compound & space group & system & theory & remark & result & experimental value \\
\hline
SrMg$_{2}$Ag$_{4}$ & #139 & - & PBEsol & - & stiffness matrix element C44 17.59 GPa; ν$_{H}$ 0.325; longitudinal sound velocity v$_{l}$ (polycrystalline) 3.761 km/s; shear sound speed (polycrystalline) 1.916 km/s; elastic-constant Debye temperature T$_{D}$ 233.1 K & - \\
CsCu$_{2}$F$_{3}$ & #71 & - & HSE06 & - & effective mass of electrons 0.56 m_0 & - \\
VRh3 & Pm-3m & -1.5% uniaxial strain along [111] & r²SCAN & - & DOS within ~0.2 eV of E$_{F}$ 0.549 states/eV per atom; Fermi-surface average of v$_{F}$ 5.156 10⁵ m/s; total energy per atom referenced to zero strain 4.931 meV per atom; stress along the uniaxial loading direction (positive for tension) -7.909 GPa & - \\
ZrRh$_{2}$Cu & #225 & - & r²SCAN-L & - & DOS within ~0.2 eV of E$_{F}$ 0.854 states/eV per atom; Fermi-surface average of v$_{F}$ 2.852 10⁵ m/s & - \\
Ba$_{3}$SrSSe$_{3}$ & #47 & - & r²SCAN+D3(BJ)-ATM & - & enthalpy of formation -2.42 eV/atom & - \\
CdPb$_{2}$SeTe$_{2}$ & #119 & lattice fixed to that of CdHg$_{2}$SeTe$_{2}$ & r²SCAN & - & computed electronic band gap 0.41 eV & - \\
Sr$_{2}$CdO$_{3}$ & #139 & - & HSE06+BSE & - & index of refraction n at a wavelength of 589 nm accounting for electron-hole attraction 2.262 & - \\
BaCaOSe & #186 & - & PBEsol & - & lowest zone-center optical phonon frequency (negative if imaginary) 49.26 cm^-1; one-third of the trace of the high-frequency dielectric tensor 4.304; directionally averaged long-wavelength refractive index 2.075; extraordinary minus ordinary refractive index -0.017 & - \\
CeScSi & #139 & biaxial ε$_{∥}$ = -1%, (001) plane & PBEsol & - & out-of-plane strain ε$_{⊥}$ for the (001) orientation 0.552 % & - \\
ordered Mg$_{0.25}$Hg$_{0.75}$Te & #215 & - & PBEsol+D3 & - & computed lowest direct bandgap 0.209 eV & - \\
4H-SiC & P63mc & - & LDA & - & enthalpy of formation -0.27 eV/atom & formation enthalpy -66.6 kJ/mol (4H) \\
V$_{4}$NiGaC$_{2}$ & #187 & - & r²SCAN & - & a 2.879 Å; c 12.55 Å; calculated density 6.568 g/cm^3; mean distance to the closest neighbouring atom 2.157 Å & - \\
IrTeBr & #156 & lattice fixed to that of IrTeCl & r²SCAN+D3(BJ) & without LO-TO splitting & highest-frequency Γ mode without LO–TO splitting 236 cm^-1 & - \\
LaAgCdSb$_{2}$ & #156 & - & r²SCAN & - & directional harmonic mean hole mass ⟨1/m$_{h}$*⟩⁻¹ 0.177 m_0 & - \\
CaFeOS & P21 & - & r²SCAN & - & mean atomic volume 17.5 A^3/atom & CaFeOS (P63mc): volume 17.29 Å³/atom (293 K, diffraction) \\
cubic double perovskite strontium aluminum tantalate & - & - & HSE06 & - & computed lowest direct bandgap 5.212 eV & - \\
CdHgS2 & Cm & - & HSE06 & - & enthalpy of formation -0.52 eV/atom & - \\
ZrTiMoN3 & P312 & - & PBEsol & without LO-TO splitting & highest-frequency Γ mode without LO–TO splitting 588 cm^-1 & - \\
Bi$_{4}$S$_{4}$I$_{3}$Cl & #8 & lattice fixed to that of Bi$_{4}$Se$_{4}$I$_{3}$Cl & r²SCAN+D3(BJ) & - & computed lowest direct bandgap 2.051 eV & - \\
Ti$_{5}$Rh$_{4}$Al & #123 & - & MACE-MPA-0 (machine-learned potential) & - & mean atomic volume 15.1 A^3/atom & - \\
VAu & #129 & - & MACE-MPA-0 (machine-learned potential) & - & mean atomic volume 15.5 A^3/atom & - \\
Al$_{4}$N$_{2}$PAs & #156 & - & r²SCAN-L & - & mean atomic volume 15.4 A^3/atom & - \\
Ga$_{3}$BNSb$_{3}$ & #8 & - & r²SCAN & - & lowest zone-center optical phonon frequency (negative if imaginary) -55.65 cm^-1 & - \\
zinc-blende indium(III) antimonide & #216 & biaxial ε$_{∥}$ = +3%, (001) plane & HSE06 & - & computed electronic band gap 0.00 eV & unstrained InSb (zincblende, F-43m): band gap 0.17 eV (300 K) \\